Simulation summary

Task: estimate the hybrid DFT (HSE06) result for CdBiSe2Cl (space group C2/m).
Answer: calculated VBM–CBM gap 2.0 eV

Task: estimate the hybrid DFT (HSE06) result for GaAg2BSe4 (space group I-4).
Answer: calculated VBM–CBM gap 1.9 eV

Task: estimate the hybrid DFT (HSE06) result for Sc2Ba3O5Br2 (space group I4/mmm).
Answer: calculated VBM–CBM gap 5.2 eV

Q: What does DFT (r2SCAN) give for Al2Zr6P (space group P-62m)?
A: The calculated VBM–CBM gap is 0.0 eV.

Task: estimate the hybrid DFT (HSE06) result for C22H28CuN2O10 (space group P-1).
Answer: calculated VBM–CBM gap 4.0 eV

Q: What does hybrid DFT (HSE06) give for ZnYAsO (space group P4/nmm)?
A: The calculated VBM–CBM gap is 1.8 eV.
In the lab, it shows a band gap of 1.9 eV (optical).

Task: estimate the DFT (r2SCAN) result for AlGaPdRu (space group Pmmm).
Answer: calculated VBM–CBM gap 0.0 eV

Q: What does DFT (r2SCAN) give for Ga6MoTi (space group P4/mmm)?
A: The calculated VBM–CBM gap is 0.0 eV.